Crystal & Symmetry & Functional & V/N [Å³/atom] & experiment \\
\hline
Ce3Ga3Ge2O10S3 & P-62c & r2SCAN & 16 & - \\
Cs$_3$Sb$_2$I$_9$ & No. 164 & PBE0 & 48 & volume 45.73 Å³/atom (diffraction) \\
InTe & No. 225 & vdW-DF2 & 36 & volume 29.22 Å³/atom (diffraction) \\
alpha-Fe & - & BLYP & 12 & volume 11.84 Å³/atom (diffraction) \\